Computed values

MACE-MPA-0 (machine-learned potential) predicts that CaGaSiH (P3m1) (-3% biaxial strain in the (0001) plane) (remark: without LO-TO splitting) has a maximum zone-center phonon frequency (no LO-TO splitting) of 1168 1/cm.
DFT-PBEsol predicts that PtGe (P6_3/mmc, No. 194) (remark: without LO-TO splitting) has a maximum zone-center phonon frequency (no LO-TO splitting) of 208 1/cm.
DFT-PBEsol gives L12 LiAl3 (remark: without LO-TO splitting) a maximum zone-center phonon frequency (no LO-TO splitting) of 368 1/cm.
PET-OMAD-S (machine-learned potential) predicts that gamma TiAl (remark: without LO-TO splitting) has a maximum zone-center phonon frequency (no LO-TO splitting) of 304 1/cm.
DFT-PBEsol gives KO3Br (R3m, No. 160) (remark: without LO-TO splitting) a maximum zone-center phonon frequency (no LO-TO splitting) of 770 1/cm.
DFT-PBEsol gives BaMg2Sb2 (P-3m1) (remark: without LO-TO splitting) a maximum zone-center phonon frequency (no LO-TO splitting) of 237 1/cm.
PET-OMAD-S (machine-learned potential) gives PtCuAl2 (P2/m, No. 10) (remark: without LO-TO splitting) a maximum zone-center phonon frequency (no LO-TO splitting) of 358 1/cm.
DFT-r2SCAN predicts that PdTe2 (P-3m1, No. 164) (remark: without LO-TO splitting) has a maximum zone-center phonon frequency (no LO-TO splitting) of 179 1/cm.
DFT-r2SCAN gives NiAs-type ScTe (-2.4% uniaxial strain along [0001]) (remark: without LO-TO splitting) a maximum zone-center phonon frequency (no LO-TO splitting) of 210 1/cm.
DFT-PBEsol gives Ti2VCN2 (I4mm, No. 107) (remark: without LO-TO splitting) a maximum zone-center phonon frequency (no LO-TO splitting) of 668 1/cm.
PET-OMAD-S (machine-learned potential) predicts that rock-salt BaS (Fm-3m, No. 225) (remark: without LO-TO splitting) has a maximum zone-center phonon frequency (no LO-TO splitting) of 143 1/cm. Experiment gives it a highest zone-centre phonon of 150 cm⁻¹ (infrared reflection TO mode).
DFT-PBEsol predicts that β-NaN3 (remark: without LO-TO splitting) has a maximum zone-center phonon frequency (no LO-TO splitting) of 2251 1/cm.
DFT-PBEsol predicts that LiCuO2 (C2/m, No. 12) (remark: without LO-TO splitting) has a maximum zone-center phonon frequency (no LO-TO splitting) of 652 1/cm.
PET-OMAD-S (machine-learned potential) gives tetragonal TlInSe2 (I4/mcm, No. 140) (remark: without LO-TO splitting) a maximum zone-center phonon frequency (no LO-TO splitting) of 227 1/cm.
DFT-PBEsol predicts that AlPO4 (I-4, No. 82) (remark: without LO-TO splitting) has a maximum zone-center phonon frequency (no LO-TO splitting) of 1087 1/cm.
DFT-PBEsol predicts that Mg3Sb2 (P-3m1) (at 1 GPa) (remark: without LO-TO splitting) has a maximum zone-center phonon frequency (no LO-TO splitting) of 251 1/cm.